[DFT-PBEsol] monoclinic Mn2FeCo intermetallic (C2/m, no. 12), (2+2) SL: energy of formation = 0.00 eV/atom
[optB88-vdW] Ti5Cr (P-62m): density of states within about 0.4 eV of the Fermi level = 1.517 states/eV per atom, spin polarisation near the Fermi level = 16.69 %, largest spin moment on one atom = 2.452 μB
[DFT (r2SCAN)] trigonal Na2SrSeS (P3m1, no. 156), (3+3) SL: volume = 26.1 Å³/atom
[DFT-PBEsol] tetragonal Mg4Ru2CuAg intermetallic (P4/mmm, no. 123), (3+3) SL: volume = 15.3 Å³/atom
[DFT (r2SCAN)] tetragonal Ta2Co intermetallic (I4/mcm, no. 140): density = 15.20 g/cm³, mean distance to the nearest neighbour = 2.560 Å, lattice constant a = 6.085 Å, lattice constant c = 4.967 Å, mean distance from Co to its 10 nearest neighbours = 2.575 Å; vs measured: a = 6.116, c = 4.969 Å (diffraction)
[rev-vdW-DF2] triclinic Sn2SeS (P-1, no. 2), (4+4) SL: hole mass (harmonic mean over directions) = 0.124 m_e
[SevenNet-0 (machine-learned potential)] tetragonal BaMg2AuCd intermetallic (I4mm, no. 107) (remark: doubtful: it relaxed to a cell whose proportions differ from the given one's by over 8%): elastic constant C44 = 14.23 GPa, highest zone-centre vibration of the computed cell = 166.1 cm⁻¹, Poisson's ratio (Hill average) = 0.364, longitudinal speed of sound in a polycrystal = 2.927 km/s, transverse speed of sound in a polycrystal = 1.355 km/s, elastic Debye temperature = 149.2 K
[DFT (r2SCAN)] orthorhombic zirconium gallium carbide (Zr3GaC) (Cmcm, no. 63): calculated band gap = 0.00 eV
[DFT (r2SCAN)] rhombohedral RbAlAsH (R3m, no. 160): volume = 23.2 Å³/atom
[PBEsol+DMFT] tetragonal Ti2Nb2MoCo3 intermetallic (P4mm, no. 99), (2+2) SL: largest lasting moment of a d shell in the paramagnet = 0.642 μB, largest instantaneous moment of a d shell = 1.762 μB, mass enhancement of the quasiparticles = 1.698
[DFT (r2SCAN)] tetragonal francium cesium platinum hydride (FrCsPtH2) (I4mm, no. 107), (3+3) SL: volume = 27.1 Å³/atom
[DFT (r2SCAN)] magnesium metasilicate post-perovskite (Cmcm, no. 63) (remark: doubtful): hole mass (harmonic mean over directions) = 1.126 m_e
[DFT-PBEsol] rutile-type calcium bromide: static permittivity = 7.7
[r2SCAN+rVV10] orthorhombic BaPt2CuAgAu (Cccm, no. 66), (1+1) SL: volume = 19.7 Å³/atom
[DFT-PBEsol] CaCoAuSiGe (Imm2), 3 + 3 superlattice: net moment = 0.23 μB/atom
[TPSS] Th2SnPbS6 (Pm), 1 + 1 superlattice (remark: doubtful: it includes the strain energy of another functional's geometry): energy of formation = -1.43 eV/atom